DFT results

Ba2NbO6Zr (space group P4/mmm, no. 123); SevenNet-0 (machine-learned potential); bulk modulus: 151 GPa
As2Ga3P (space group P3m1, no. 156); MACE-MPA-0 (machine-learned potential); elastic constant C44: 34.15 GPa; Poisson's ratio (Hill average): 0.273; Vickers hardness (empirical estimate): 5.774 GPa; longitudinal speed of sound in a polycrystal: 5.073 km/s; transverse speed of sound in a polycrystal: 2.835 km/s; elastic Debye temperature: 331.9 K
ordered Hf0.75Ti0.25S2 (space group I-42m, no. 121); DFT (PBEsol); volume: 19.5 Å³ per atom
GdInOSe2 (space group P4/nmm, no. 129); PBE+U; volume: 22.2 Å³ per atom
NiAs-type BiPt (space group P6_3/mmc, no. 194); optB88-vdW; bulk modulus: 99 GPa
Hf2Si8TaZr (space group C222, no. 21); PET-OMat-S (machine-learned potential); shear modulus (Hill average): 96.98 GPa; Young's modulus (Hill average): 236.3 GPa; Poisson's ratio (Hill average): 0.218; longitudinal speed of sound in a polycrystal: 6.024 km/s; transverse speed of sound in a polycrystal: 3.617 km/s; elastic Debye temperature: 473.3 K
Hf2O8VW (space group Cmmm, no. 65); WC; formation energy: -2.97 eV per atom
Ag3Br4Cu (space group R-3m, no. 166); PET-OMAD-S (machine-learned potential); formation energy: -0.31 eV per atom
Cd4SSeTe2 (space group Pm, no. 6); r2SCAN meta-GGA; hole mass (harmonic mean over directions): 0.245 m_e
GeMg2O6Si (space group R3, no. 146); DFT (PBEsol); volume: 9.3 Å³ per atom
HfVCSi (space group R3m), at 5 GPa; CHGNet 0.3.0 (machine-learned potential); volume: 13.2 Å³ per atom
fcc Pt; DFT (PBEsol); elastic constant C44: 81.07 GPa; Poisson's ratio (Hill average): 0.391; longitudinal speed of sound in a polycrystal: 4.207 km/s; transverse speed of sound in a polycrystal: 1.780 km/s; elastic Debye temperature: 243.0 K; vs experiment: C44 = 73.4 GPa (single crystal, 300 K, inelastic X-ray scattering), Poisson's ratio = 0.38 (fcc), longitudinal speed of sound = 3.96 km/s (298 K), transverse speed of sound = 1730 m/s (293 K), Debye temperature = 220 K (calorimetric, from heat capacity at moderate temperatures)
IrMn (space group P4/mmm, no. 123); DFT (PBEsol) (remark: doubtful: the run may have ended in a false, metastable or unconverged electronic or spin state); lattice constant a: 2.663 Å; lattice constant c: 3.573 Å; density: 16.20 g/cm³; mean distance to the nearest neighbour: 2.596 Å; vs experiment: a = 2.726, c = 3.643 Å (diffraction)
CaO6SrTa2 (space group P4/mmm, no. 123); DFT (PBEsol); lowest optical phonon at the zone centre (negative if imaginary): -81.58 cm⁻¹
Co2CrFe2Ni7 (space group P-4m2, no. 115); vdW-DF-cx; formation energy: -0.02 eV per atom
TaVH (space group Cm); rSCAN; density of states within about 0.2 eV of the Fermi level: 0.600 states/eV per atom; mean Fermi velocity: 4.580 10⁵ m/s
GaTe, sheet, on the lattice of GaSe; HSE06@PBE; computed smallest direct gap: 2.955 eV
AlAu3 (space group Pm-3m, no. 221); PET-OMAD-S (machine-learned potential); longitudinal speed of sound in a polycrystal: 3.176 km/s; transverse speed of sound in a polycrystal: 0.792 km/s; elastic Debye temperature: 105.8 K
LiRhAl2 (space group Fm-3m); optB86b-vdW; elastic constant C44: 100.2 GPa; Poisson's ratio (Hill average): 0.289; longitudinal speed of sound in a polycrystal: 6.389 km/s; transverse speed of sound in a polycrystal: 3.478 km/s; elastic Debye temperature: 483.8 K
spinel Al2CdO4 (space group Fd-3m, no. 227); DFT (PBEsol); lattice constant a: 8.394 Å; density: 5.175 g/cm³; mean distance to the nearest neighbour: 1.968 Å
GeSi3 (space group P-4m2); GFN1-xTB (tight binding); elastic constant C44: 52.22 GPa; Poisson's ratio (Hill average): 0.275; Vickers hardness (empirical estimate): 6.485 GPa; longitudinal speed of sound in a polycrystal: 6.920 km/s; transverse speed of sound in a polycrystal: 3.857 km/s; elastic Debye temperature: 452.5 K
O2Si (space group Cc, no. 9), -1.5% uniaxial strain along [100]; DFT (PBEsol) (remark: doubtful); hole mass (harmonic mean over directions): 2.148 m_e
NTeZr2 (space group Pmm2, no. 25), -1.5% biaxial strain in the (100) plane; r2SCAN meta-GGA; computed band gap: 0.00 eV
BCIr (space group P6_3mc, no. 186); PET-OMat-S (machine-learned potential); volume: 13.7 Å³ per atom